Simulation summary

formula; space group; system; experiment; theory; remark; result
SiGe; P-6m2; -; -; DFT (r2SCAN); -; "G_H 60.77 GPa; isotropic Young's modulus in the Voigt–Reuss–Hill (VRH) scheme 147.6 GPa; elastic tensor component C11 173.4 GPa; elastic tensor component C12 52.86 GPa; elastic tensor component C13 31.64 GPa"
Nb1 O6 Sn1 Zr1; #156; -; -; MACE-MPA-0 (machine-learned potential); -; "G_H 69.49 GPa; isotropic Young's modulus in the Voigt–Reuss–Hill (VRH) scheme 179.4 GPa; elastic tensor component C11 253.5 GPa; elastic tensor component C12 82.09 GPa; elastic tensor component C13 109.7 GPa; elastic tensor component C33 185.2 GPa"
B3 Fe1 Ni2; #12; -; -; MACE-MPA-0 (machine-learned potential); -; "G_H 109.7 GPa; isotropic Young's modulus in the Voigt–Reuss–Hill (VRH) scheme 284.2 GPa"
Ga1 Sb2 Tl1; #115; -; -; SevenNet-l3i5 (machine-learned potential); -; "G_H 10.54 GPa; isotropic Young's modulus in the Voigt–Reuss–Hill (VRH) scheme 28.81 GPa; elastic tensor component C11 53.67 GPa; elastic tensor component C12 25.38 GPa; elastic tensor component C13 30.02 GPa; elastic tensor component C33 47.28 GPa"
Ir1 Ni3 Si4; #6; -; -; SevenNet-0 (machine-learned potential); -; "G_H 42.66 GPa; isotropic Young's modulus in the Voigt–Reuss–Hill (VRH) scheme 118.4 GPa; Voigt-Reuss-Hill Poisson ratio ν_VRH 0.387; longitudinal sound velocity v_l (polycrystalline) 5.451 km/s; transverse acoustic velocity v_T in polycrystalline form 2.337 km/s; Debye temperature from elastic constants 336.4 K"
Al2 In2 P3 Sb1; #6; -; -; MACE-MPA-0 (machine-learned potential); -; "G_H 27.80 GPa; isotropic Young's modulus in the Voigt–Reuss–Hill (VRH) scheme 73.37 GPa; Voigt-Reuss-Hill Poisson ratio ν_VRH 0.320; empirical-model Hv 4.198 GPa; longitudinal sound velocity v_l (polycrystalline) 5.074 km/s; transverse acoustic velocity v_T in polycrystalline form 2.613 km/s"
rhombohedral KNbO3; #160; -; -; DFT (LDA); -; "G_H 61.29 GPa; isotropic Young's modulus in the Voigt–Reuss–Hill (VRH) scheme 164.2 GPa; elastic tensor component C11 279.2 GPa; elastic tensor component C12 126.3 GPa; elastic tensor component C13 111.8 GPa"
Co1 Fe2 Ni5; #47; -; -; EAM (force field); -; "G_H 66.79 GPa; isotropic Young's modulus in the Voigt–Reuss–Hill (VRH) scheme 175.9 GPa; Voigt-Reuss-Hill Poisson ratio ν_VRH 0.317; longitudinal sound velocity v_l (polycrystalline) 5.360 km/s; transverse acoustic velocity v_T in polycrystalline form 2.777 km/s; Debye temperature from elastic constants 414.6 K"
Al1 B1 P2; #156; -; -; PET-MAD-S 1.6 (machine-learned potential); -; "G_H 71.24 GPa; isotropic Young's modulus in the Voigt–Reuss–Hill (VRH) scheme 171.5 GPa; elastic tensor component C11 180.7 GPa; elastic tensor component C12 38.48 GPa; elastic tensor component C13 40.97 GPa; elastic tensor component C33 283.0 GPa"
Hf1 O3 Zn1; #161; -; -; DFT-PBE; -; "G_H 77.20 GPa; isotropic Young's modulus in the Voigt–Reuss–Hill (VRH) scheme 200.2 GPa; elastic tensor component C11 287.7 GPa; elastic tensor component C12 126.6 GPa; elastic tensor component C13 105.7 GPa"
cubic InN; -; -; -; DFT (LDA); -; "G_H 54.91 GPa; isotropic Young's modulus in the Voigt–Reuss–Hill (VRH) scheme 146.5 GPa; elastic tensor component C11 185.6 GPa; elastic tensor component C12 127.8 GPa; elastic tensor component C44 84.27 GPa"
Co3 Ge2 Si1 Zr3; #174; -; -; MACE-MPA-0 (machine-learned potential); -; "G_H 80.40 GPa; isotropic Young's modulus in the Voigt–Reuss–Hill (VRH) scheme 208.0 GPa; elastic tensor component C11 242.3 GPa; elastic tensor component C12 112.0 GPa; elastic tensor component C13 139.2 GPa; elastic tensor component C33 250.7 GPa"
Ga2 In1 P3; #186; -; -; SevenNet-l3i5 (machine-learned potential); -; "G_H 34.54 GPa; isotropic Young's modulus in the Voigt–Reuss–Hill (VRH) scheme 87.59 GPa; elastic tensor component C11 108.2 GPa; elastic tensor component C12 37.59 GPa; elastic tensor component C13 35.54 GPa; elastic tensor component C33 134.9 GPa"
Au2 Ni1 Pd3 Sn2; #25; -; -; SevenNet-0 (machine-learned potential); -; "G_H 8.19 GPa; isotropic Young's modulus in the Voigt–Reuss–Hill (VRH) scheme 24.08 GPa; Voigt-Reuss-Hill Poisson ratio ν_VRH 0.471; longitudinal sound velocity v_l (polycrystalline) 3.444 km/s; transverse acoustic velocity v_T in polycrystalline form 0.812 km/s; Debye temperature from elastic constants 107.7 K"
O4 P1 Sc1; #82; -; -; DFT-PBEsol; -; "G_H 14.66 GPa; isotropic Young's modulus in the Voigt–Reuss–Hill (VRH) scheme 40.59 GPa; elastic tensor component C11 82.47 GPa; elastic tensor component C12 38.04 GPa; elastic tensor component C13 52.80 GPa"
In3AlO6; R-3; R3 order with 12% unlike pairs; -; MACE-MPA-0 (machine-learned potential); -; "G_H 67.94 GPa; isotropic Young's modulus in the Voigt–Reuss–Hill (VRH) scheme 179.5 GPa; highest phonon frequency at q = 0 for the cell used in the calculation 626.5 cm^-1; E − E(R3 order, 50% unlike pairs) 21.28 meV per atom; Voigt-Reuss-Hill Poisson ratio ν_VRH 0.321; longitudinal sound velocity v_l (polycrystalline) 6.328 km/s"
Al3 In1 O8 Zn2; #8; -; -; SevenNet-0 (machine-learned potential); -; "G_H 62.56 GPa; isotropic Young's modulus in the Voigt–Reuss–Hill (VRH) scheme 167.0 GPa; Voigt-Reuss-Hill Poisson ratio ν_VRH 0.335; longitudinal sound velocity v_l (polycrystalline) 7.109 km/s; transverse acoustic velocity v_T in polycrystalline form 3.545 km/s; Debye temperature from elastic constants 535.2 K"
Zr4GeSi7; C2; -; -; PET-OMat-S (machine-learned potential); -; "G_H 80.65 GPa; isotropic Young's modulus in the Voigt–Reuss–Hill (VRH) scheme 196.8 GPa"
Nb2 O5; #59; -; "Nb2 O5 (P2/m): shear modulus 58.5 GPa (polycrystal, 295 K, sonic resonance), Poisson's ratio 0.32 (polycrystal, 295 K, sonic resonance); Nb2 O5 (phase not stated): Young's modulus 180 GPa (298 K)"; DFT (r2SCAN); -; "G_H 55.84 GPa; isotropic Young's modulus in the Voigt–Reuss–Hill (VRH) scheme 150.0 GPa; Voigt-Reuss-Hill Poisson ratio ν_VRH 0.344; longitudinal sound velocity v_l (polycrystalline) 7.218 km/s; transverse acoustic velocity v_T in polycrystalline form 3.525 km/s"
Mo1 N2 Ta1; #187; -; -; SevenNet-0 (machine-learned potential); doubtful: it relaxed to a cell whose proportions differ from the given one's by over 8%; "G_H 93.90 GPa; isotropic Young's modulus in the Voigt–Reuss–Hill (VRH) scheme 260.4 GPa; elastic tensor component C11 475.4 GPa; elastic tensor component C12 311.3 GPa; elastic tensor component C13 288.2 GPa; elastic tensor component C33 780.6 GPa"
Bi1 F4 Li1; #166; -; -; PBE+D3; -; "G_H 17.56 GPa; isotropic Young's modulus in the Voigt–Reuss–Hill (VRH) scheme 47.20 GPa; elastic tensor component C11 106.0 GPa; elastic tensor component C12 63.41 GPa; elastic tensor component C13 33.85 GPa"
perovskite-type Sc3InB; -; -; -; PET-OMat-S (machine-learned potential); -; "G_H 47.20 GPa; isotropic Young's modulus in the Voigt–Reuss–Hill (VRH) scheme 117.3 GPa; elastic tensor component C11 149.2 GPa; elastic tensor component C12 39.28 GPa; elastic tensor component C44 42.64 GPa; Voigt-Reuss-Hill Poisson ratio ν_VRH 0.242"
CsCl-type ZnTi; -; -; -; DFT (LDA); -; "G_H 53.72 GPa; isotropic Young's modulus in the Voigt–Reuss–Hill (VRH) scheme 143.1 GPa; elastic tensor component C11 161.7 GPa; elastic tensor component C12 132.4 GPa; elastic tensor component C44 117.9 GPa; Voigt-Reuss-Hill Poisson ratio ν_VRH 0.332"
NaAsS2; R-3m; at 4.5 GPa; -; PBE+D3; -; "G_H 43.29 GPa; isotropic Young's modulus in the Voigt–Reuss–Hill (VRH) scheme 108.0 GPa; elastic tensor component C11 143.1 GPa; elastic tensor component C12 35.86 GPa; elastic tensor component C13 45.84 GPa"